Simulation summary

Ge3Sn3N8 (space group P-6) was studied in DFT (PBE), where its unit cell dimension a equals 8.512 Å, its lattice constant c equals 3.278 Å, its theoretical density equals 5.538 g cm⁻³, its mean nearest-neighbour (NN) spacing equals 1.914 Å and its mean separation ⟨d⟩ between nitrogen and its 3 closest neighbors equals 1.963 Å.
Substitutional Sb on the Bi site (Sb_Bi) (site 2 of 2) in Bi2 Ge1 Te4 (space group No. 160) (1/8 substitution) was studied in DFT (LDA) (remark: doubtful: it includes the strain energy of another functional's geometry), where its energy of substitution equals 0.22 eV.
Within PET-MAD-S 1.6 (machine-learned potential), the neutral C vacancy (V_C) (site 2 of 3) in a sheet of C3 Pb3 Si2 (32-atom supercell, referenced to the pure elements) is found to have an E_form of -2.39 eV.
Within DFT (PBE), the (0001) O2 Sn1 surface (space group No. 154) (6.3-Å-thick slab) is found to have an E_vac − E_CBM of 6.34 eV. In experiments on O2 Sn1 (P42/mnm), the electron affinity is 4.8 eV.
Neutral Nb on the Ti site (Nb_Ti) (14-fold site) in Nb1 Ti5 (space group No. 191) (36-site supercell) was studied in DFT (PBE), where its average DOS within approximately ±0.4 eV of the Fermi level equals 1.359 states/eV per atom.
Within DFT (PBEsol), Ba1 Fe2 Se3 (space group No. 62) (remark: not the ground state) is found to have a V/N of 22.7 Å³/atom. Experimentally, it has a volume of 24.50 Å³/atom (5 K, diffraction).
Within DFT (PBEsol), a neutral S interstitial (S_i) in S4 Ti1 Zr1 (space group No. 11) (24-atom supercell, referenced to the pure elements) is found to have an E_form of 1.46 eV.
the (11-20) Cd1 Mg1 Te2 surface (space group No. 160) (9.3-Å-thick slab) was studied in PBE+D3, where its ionization potential equals 5.59 eV.
Within DFT (PBEsol), Ga2 In2 Se1 Te3 (space group No. 42) (remark: doubtful: the cell and its end members may not have kept one structure) is found to have an enthalpy of mixing ΔH_mix from the I4/mcm end members InGaSe2 and InGaTe2 of 7.700 meV atom⁻¹.
the (11-20) C2 Mo1 Ta1 surface (space group No. 187) (5.9-Å-thick slab) was studied in DFT (PBEsol), where its specific surface energy equals 3.35 J/m^2.
The neutral O vacancy (V_O) (site 4 of 6) in O4 Si1 Ti1 (space group No. 3) (36-atom supercell, referenced to the pure elements) was studied in DFT (PBEsol) (remark: doubtful: it includes the strain energy of another functional's geometry), where its E_form equals 5.63 eV.
Within DFT (PBE), the neutral N vacancy (V_N) (next to 1 Ga and 3 In) in Ga1 In1 N2 (space group No. 156) (36-atom supercell, referenced to the pure elements) is found to have an E_form of 1.29 eV.
Within DFT (PBE), the (100) surface of NiCuAl (space group Imm2) (9.7 Å film) is found to have an average DOS within approximately ±0.2 eV of the Fermi level of 0.501 states/eV per atom.
the (001) C3 Hf1 Ta2 surface (space group No. 139) (6.7-Å-thick slab) was studied in DFT (PBEsol), where its mean nearest-neighbour (NN) spacing equals 2.177 Å, its geometric slab thickness excluding atomic radii equals 4.629 Å and its minimum interatomic distance equals 2.101 Å.
Co2 Hf1 Si2 (space group No. 139) was studied in DFT (PBEsol), where its V/N equals 13.1 Å³/atom.
A slab cut parallel to the (100) plane of Al2 Cd1 (~7 Å slab cut parallel to {110} of the cubic parent structure, with Li occupying the outermost Cd sites) was studied in DFT (PBEsol), where its mean nearest-neighbour (NN) spacing equals 2.807 Å, its vertical distance between the top and bottom atoms equals 5.959 Å and its substituent–host NN distance in the slab equals 2.958 Å.
the (010) Al1 As2 Ga2 Sb1 surface (space group No. 44) (4.1-Å-thick slab) was studied in PBEsol+D3(BJ) (remark: doubtful: it includes the strain energy of another functional's geometry), where its specific surface energy equals 0.78 J/m^2.
Within DFT (PBE), the (10-10) Cl1 N1 Ti2 surface (space group No. 164) (10.5-Å-thick slab) is found to have a work function Φ of 3.73 eV.
Within PET-OMat-S+D3(BJ) (machine-learned potential), a nanosheet of Bi1 S1 Se2 Y1 (space group No. 160) (3L) is found to have an energy of cleavage of 0.39 J/m^2.
Neutral interstitial H (H_i) in Au1 La1 (space group No. 63) (-0.5% biaxial (001) strain, 24-atom supercell, La-rich conditions) was studied in DFT (r2SCAN), where its E_form equals -0.48 eV.
Within PET-OMat-S (machine-learned potential), the neutral C vacancy (V_C) (site 4 of 8) in C4 Si1 (space group No. 160) (Si-rich limit, 40-atom supercell) is found to have an E_form of 5.25 eV.
the (001) tetragonal PbWO4 surface (6.1-Å-thick slab) was studied in DFT (PBE), where its theoretical band-gap energy equals 3.60 eV. As measured, bulk PbWO4 (I41/a) has an optical gap of 3.8 eV (Urbach fit of room-temperature absorption edge).
Within r2SCAN+D3(BJ), Pt1 S2 Se2 Zr1 (space group No. 6) is found to have a formation energy per atom of -1.01 eV/atom.
Within PBE0@PBE, neutral Ga on the Al site (Ga_Al) in Al1 Ga1 Na2 O4 (space group No. 12) (32-site supercell) is found to have a theoretical widest gap in the density of states around E_F of 6.195 eV and a theoretical occupied-unoccupied gap of 6.195 eV.
Within DFT (PBE), a slab cut parallel to the (10-10) plane of Au1 Cu1 Sn2 (thickness ≈ 7 Å) is found to have an average DOS within approximately ±0.2 eV of the Fermi level of 0.651 states/eV per atom.
Within DFT (PBEsol), the (11-20) wurtzite MgTe surface (6.8-Å-thick slab) is found to have a mean nearest-neighbour (NN) spacing of 2.739 Å, a geometric slab thickness excluding atomic radii of 4.906 Å and a minimum interatomic distance of 2.717 Å.
Within DFT (LDA), the neutral O vacancy (V_O) (4-fold site) in O3 Ru1 Sr1 (space group No. 63) (30-atom supercell, referenced to the pure elements) is found to have an E_form of 4.67 eV.
C4 Cr1 Ti2 W1 (space group No. 166) was studied in PET-OMat-S (machine-learned potential) (remark: doubtful: the cell and its end members may not have kept one structure), where its enthalpy of mixing ΔH_mix from the R-3m end members TiCrC2 and TiWC2 equals 6.162 meV atom⁻¹.
P1 Ti1 (space group No. 194) was studied in DFT (PBEsol), where its unit cell dimension a equals 3.455 Å and its lattice constant c equals 11.61 Å. In experiments on P1 Ti1 (P63/mmc), a = 3.48 Å (AsTi type).
Within DFT (PBEsol), Al1 B1 P2 (space group No. 26) is found to have a formation energy per atom of -0.30 eV/atom.
the (110) Heusler Co2MnSi surface (space group No. 225) (7.9-Å-thick slab) was studied in DFT (PBEsol), where its average DOS within approximately ±0.2 eV of the Fermi level equals 0.697 states/eV per atom, its spin polarization around the Fermi energy equals 17.98 % and its largest local spin magnetic moment μ_spin equals 3.248 Bohr magnetons.
Fe3Co2Pt (space group P4/mmm) was studied in DFT (PBE), where its bulk elastic modulus equals 193 GPa.